DFT results

We ran SevenNet-0 (machine-learned potential) on ordered Ta0.5Nb0.5Co3 in No. 187 (uniaxial strain ε = +1.2% along [1-100]) and found that its energy relative to the unstrained cell is 0.666 meV/atom and its uniaxial stress, positive in tension is 1.491 GPa.

When ordered InP0.5As0.5 in No. 31 is calculated with PBE+D3 (remark: doubtful: it includes the strain energy of another functional's geometry), the energy relative to the I-42d order is 1.862 meV/atom.

We ran MACE-MPA-0 (machine-learned potential) on LaCoS3 in No. 160 (at 4.5 GPa) and found that its volume is 17.4 Å³ per atom.

We ran HSE06 on double perovskite Sr2TiMoO6 in No. 225 and found that its calculated band gap is 0.00 eV.

We ran PBEsol on cuprite (Cu2O) (uniaxial strain ε = -3% along [111]) (remark: without LO-TO splitting) and found that its top optical phonon is 665 cm⁻¹. In experiments on unstrained Cu2O (cuprite, Pn-3m), the highest zone-centre phonon is 605 cm⁻¹ (single crystal, infrared reflectance with Kramers-Kronig transformation).

We ran PBE on LaMnFeGe2 in No. 119 (uniaxial strain ε = +4.5% along [110]) (remark: doubtful) and found that its density of states within about 0.2 eV of the Fermi level is 0.918 states/eV per atom, its spin polarisation near the Fermi level is 21.84 %, its largest spin moment on one atom is 2.959 μB, its energy relative to the unstrained cell is 10.80 meV/atom and its uniaxial stress, positive in tension is 3.651 GPa.

When TiTaGeSi3 in No. 21 ((010) in-plane biaxial strain of -4.5%, no out-of-plane cell relaxation) is calculated with r2SCAN, the density of states within about 0.4 eV of the Fermi level is 0.257 states/eV per atom, the energy relative to the unstrained cell is 105.9 meV/atom and the mean in-plane stress, positive in tension is -28.64 GPa.

We ran PBE on Pb2TiSnO6 in Pmm2 and found that its hole mass (harmonic mean over directions) is 0.738 m_e.

We ran PBE on IrNi7Ge2Si6 in No. 6 (+2% biaxial strain parallel to (001)) and found that its longest distance from Ni to its first shell of neighbours is 2.906 Å and its strain normal to the (001) plane is -1.971 %.

We ran rev-vdW-DF2 on ordered SnS0.25Se0.75 in No. 6 and found that its energy of formation is -0.50 eV per atom.

When HfIr3 in No. 221 is calculated with PBE, the volume is 15.6 Å³ per atom. Experiment gives it a volume of 15.13 Å³/atom (diffraction).

We ran mBJ on YScAl2O6 in No. 44 and found that its hole mass (harmonic mean over directions) is 1.450 m_e.

When Al2PCl in No. 31 is calculated with HSE06@PBE, the calculated smallest direct gap is 2.407 eV.

We ran r2SCAN on HfPtGe2 in No. 31 (-2% biaxial strain parallel to (001)) and found that its density of states within about 0.2 eV of the Fermi level is 0.344 states/eV per atom, its energy relative to the unstrained cell is 9.244 meV/atom and its mean in-plane stress, positive in tension is -4.274 GPa.

We ran LDA on Pd2Au in No. 71 (+6.75% [100]/[010] shear strain) and found that its density of states within about 0.2 eV of the Fermi level is 1.308 states/eV per atom.

When RbMgHBr2 in Pmmm is calculated with PBE, the calculated smallest direct gap is 4.150 eV.

We ran r2SCAN on Y4As2S3 in No. 187 and found that its lowest optical phonon at the zone centre (negative if imaginary) is -74.81 cm⁻¹.

We ran LDA on B2 TiCu in Pm-3m and found that its volume is 13.6 Å³ per atom. Experimentally, TiCu (P4/mmm) has a volume of 14.08 Å³/atom (diffraction).

We ran PBEsol on Cs2AgSbCl6 double perovskite in No. 225 (+1.5% biaxial strain parallel to (001)) and found that its energy relative to the unstrained cell is 1.787 meV/atom and its mean in-plane stress, positive in tension is 0.672 GPa.

We ran MEAM (force field) on CsCl-type CoFe (-2% biaxial strain parallel to (001)) and found that its volume is 11.6 Å³ per atom. Experiment gives unstrained CoFe (Pm-3m) a volume of 11.66 Å³/atom (diffraction).

When GeBi2Te4 in No. 166 (-2% biaxial strain parallel to (0001)) is calculated with rVV10, the lowest optical phonon at the zone centre (negative if imaginary) is 29.09 cm⁻¹.

We ran PET-OMAD-S (machine-learned potential) on TaNbSe8 in P422 (+0.8% biaxial strain in the (001) plane) and found that its energy relative to the unstrained cell is 1.066 meV/atom and its mean in-plane stress, positive in tension is 0.952 GPa.

When Ga4As3Bi in No. 25 (-0.75% biaxial strain parallel to (001)) is calculated with RPBE, the density of states within about 0.2 eV of the Fermi level is 0.012 states/eV per atom.

We ran r2SCAN on PdCoSi4 in No. 123 and found that its calculated band gap is 0.00 eV.